Simulation summary

## defect stannite HgIn2Te4
r²SCANh results
enthalpy of formation: -0.45 eV per atom

## CaZnOS (P6_3mc)
vdW-DF2 results
V/N: 18.6 Å³ per atom

## wolframite-type MgWO4 (P2/c)
HSE06+D3 results
calculated band gap: 4.99 eV
expt.: band gap 4.06 eV (wolframite, direct, optical absorption)

## CsCl-type ScCu
B3LYP results
V/N: 17.7 Å³ per atom
expt.: volume 17.26 Å³/atom (diffraction)

## Ir2S3 (iridium sulfide) (Pbcn)
DFT-r2SCAN results
V/N: 15.8 Å³ per atom

## BaTm2CuO5 (barium thulium copper oxide) (Pnma)
B3LYP results
remark: 4f moments left out
spin moment at the Cu site: 0.67 μ_B

## AuGa2 (Fm-3m)
MS2 results
incompressibility: 89 GPa

## Nb4AlC3 MAX phase
DFT-r2SCAN results
lattice parameter a: 3.142 Å
cell length c: 24.278 Å
expt.: a = 3.12, c = 24.12 Å (MAX phase)